DFT results

ZrMoCN in R3m; LDA; average DOS within approximately ±0.2 eV of the Fermi level: 0.387 states/eV per atom; Fermi-surface average of vF: 4.854 10⁵ m/s
MoSi₆W₂ in C2/m, -1.5% strain applied along the [100] axis; GGA-PBEsol; average DOS within approximately ±0.2 eV of the Fermi level: 0.081 states/eV per atom; ΔE vs. the undeformed cell: 4.941 meV per atom; σ (uniaxial, tension positive): -7.894 GPa
Ag₃Hg₃Sn₂ in Pmm2; PBE+D3(BJ); average DOS within approximately ±0.2 eV of the Fermi level: 0.405 states/eV per atom
CuGaO2 in R3m, +2.4% biaxial strain in the (10-10) plane; LDA; average DOS within approximately ±0.2 eV of the Fermi level: 0.338 states/eV per atom; Fermi-surface average of vF: 1.709 10⁵ m/s; ΔE vs. the undeformed cell: 4.894 meV per atom; ⟨σ∥⟩ (tension positive): 3.167 GPa
AsHSe₃ in R-3, same cell size and shape as HAsS₃; RPBE+D3; average DOS within approximately ±0.2 eV of the Fermi level: 0.413 states/eV per atom
CoRu in Cmmm; GGA-PBE; average DOS within approximately ±0.2 eV of the Fermi level: 1.587 states/eV per atom; Fermi-surface average of vF: 3.390 10⁵ m/s; spin polarisation in the vicinity of the Fermi level: -20.55 %; largest on-site spin moment: 1.715 Bohr magnetons
C49 zirconium disilicide, biaxial ε∥ = +0.5%, (001) plane; vdW-DF2; average DOS within approximately ±0.2 eV of the Fermi level: 0.291 states/eV per atom; ΔE vs. the undeformed cell: 0.578 meV per atom; ⟨σ∥⟩ (tension positive): 0.976 GPa
NbO₄Zr in P-4m2; GGA-PBEsol; average DOS within approximately ±0.2 eV of the Fermi level: 0.634 states/eV per atom
cubic Laves phase yttrium dialuminide, 0.5 GPa; WC; average DOS within approximately ±0.2 eV of the Fermi level: 0.618 states/eV per atom
AgAlCoTi in Pmmm, same cell size and shape as TiRhCoAl; GGA-PBEsol; average DOS within approximately ±0.2 eV of the Fermi level: 0.896 states/eV per atom; Fermi-surface average of vF: 3.062 10⁵ m/s; largest on-site spin moment: 0.000 Bohr magnetons; direction-averaged ωp: 4.645 eV; orientationally averaged ρλ figure of merit: 8.380 10⁻¹⁶ Ω m²
Pd2GeSi in P21/m; GGA-PBE; average DOS within approximately ±0.2 eV of the Fermi level: 0.282 states/eV per atom
Mo₂ReS₃Se₃, nanosheet, biaxial strain ε∥ = +1.5%; GGA-PBEsol (remark: doubtful: the average over energy may be far from the value at the Fermi level itself, and can even change the other way); average DOS within approximately ±0.2 eV of the Fermi level: 0.578 states/eV per atom
HfWN2 in P-6m2, -2.4% biaxial strain in the (0001) plane; GGA-PBEsol; average DOS within approximately ±0.2 eV of the Fermi level: 0.198 states/eV per atom; Fermi-surface average of vF: 3.176 10⁵ m/s
CoFeNi₂ in C2/m; GGA-PBE; average DOS within approximately ±0.2 eV of the Fermi level: 1.025 states/eV per atom; Fermi-surface average of vF: 2.999 10⁵ m/s; spin polarisation in the vicinity of the Fermi level: -69.64 %; largest on-site spin moment: 2.749 Bohr magnetons
YAgOTe in P3m1; GGA-PBE; average DOS within approximately ±0.2 eV of the Fermi level: 0.286 states/eV per atom; Fermi-surface average of vF: 2.992 10⁵ m/s
TiCoMoAl in F-43m; revTPSS (remark: doubtful: the cell isn't fully relaxed); average DOS within approximately ±0.2 eV of the Fermi level: 1.040 states/eV per atom; Fermi-surface average of vF: 2.551 10⁵ m/s; spin polarisation in the vicinity of the Fermi level: -8.74 %; largest on-site spin moment: 1.382 Bohr magnetons
In3AgSn in Cm; SCAN; average DOS within approximately ±0.2 eV of the Fermi level: 0.385 states/eV per atom
FePd in P4/mmm, same cell size and shape as NiFe; GGA-PBE; average DOS within approximately ±0.2 eV of the Fermi level: 0.539 states/eV per atom; Fermi-surface average of vF: 5.277 10⁵ m/s; spin polarisation in the vicinity of the Fermi level: -33.87 %; largest on-site spin moment: 2.644 Bohr magnetons; vs experiment: unstrained FePd (alloy, Fm-3m): ordered moment 2.85 μB (for Fe)
CIn in P6₃mc, same cell size and shape as InN; LDA; average DOS within approximately ±0.2 eV of the Fermi level: 0.777 states/eV per atom; Fermi-surface average of vF: 4.389 10⁵ m/s
CuInO2 in Cmc21, at 2.5 GPa; revTPSS; average DOS within approximately ±0.2 eV of the Fermi level: 0.211 states/eV per atom
SiC in R3m, at 3 GPa; BLYP; average DOS within approximately ±0.2 eV of the Fermi level: 0.148 states/eV per atom
PdCu3InBi in P-6m2; BLYP; average DOS within approximately ±0.2 eV of the Fermi level: 0.318 states/eV per atom
PtIrSi2 in Pmn21, -2% biaxial strain in the (001) plane; LDA; average DOS within approximately ±0.2 eV of the Fermi level: 0.128 states/eV per atom; ΔE vs. the undeformed cell: 15.05 meV per atom; ⟨σ∥⟩ (tension positive): -8.579 GPa
tetragonal FeTe in P4/nmm; r2SCAN+rVV10; average DOS within approximately ±0.2 eV of the Fermi level: 0.572 states/eV per atom; Fermi-surface average of vF: 3.995 10⁵ m/s; spin polarisation in the vicinity of the Fermi level: 25.19 %; largest on-site spin moment: 2.585 Bohr magnetons; vs experiment: ordered moment 2 μB (for Fe)